| Crystal | Symmetry | experimental value | Method | Formation energy [eV/atom] |
|---|---|---|---|---|
| YGeH | Cmcm | - | DFT (r2SCAN) | -0.81 |
| Sr2ZnN2 | I4/mmm | - | DFT (r2SCAN) | -0.72 |
| Tl4AgTe2I | I4/mcm | - | r2SCAN+rVV10 | -0.34 |
| Li3PO2S2 | P2_1 | - | r2SCAN+rVV10 | -1.81 |
| BaBeAlI7 | P1 | - | r2SCAN+rVV10 | -1.09 |
| AlPN2 | Cc | - | DFT (r2SCAN) | -0.87 |
| PbLa2S4 | P222_1 | - | r2SCAN+rVV10 | -2.00 |
| KLiHg2As2 | P-3m1 | - | DFT (r2SCAN) | -0.39 |
| Th2Sb2TeSe | P4mm | - | r2SCAN+rVV10 | -1.32 |
| RhTe3 | Pmma | - | r2SCAN+D4 | -0.31 |
| InTeI | Pca2_1 | - | HSE06+D3 | -0.47 |
| Li3AlF6 (lithium hexafluoroaluminate) | R-3 | Li3AlF6 (C2/c): formation enthalpy = -3384 kJ/mol (298 K, NIST-JANAF thermochemical tables) | DFT (PBEsol) | -3.21 |
| ScVB4 | Pmmm | - | DFT (r2SCAN) | -0.85 |
| CsLa2Te3 | R3m | - | DFT (r2SCAN) | -1.77 |
| Li2LaIn | P6_3/mmc | - | DFT (r2SCAN) | -0.29 |
| Ag2ZrBr6 | R-3 | - | r2SCAN+rVV10 | -1.07 |
| AcNiSn | I4_1md | - | DFT (r2SCAN) | -0.58 |
| BaTi(PO4)2 | C2/m | - | r2SCAN+rVV10 | -3.01 |
| hexagonal zirconium ruthenium phosphide | - | - | DFT (r2SCAN) | -1.20 |
| CrB-type LaGa | Cmcm | - | r2SCAN+rVV10 | -0.69 |
| CsTlF2 | C2/c | - | r2SCAN+rVV10 | -2.40 |
| Li3AlCl6 | R3 | - | r2SCAN+rVV10 | -2.00 |
| GaAlSnO5 | C2/m | - | hybrid DFT (HSE06) | -2.18 |
| LuAsO4 (lutetium arsenate) | I4_1/a | - | DFT (r2SCAN) | -2.57 |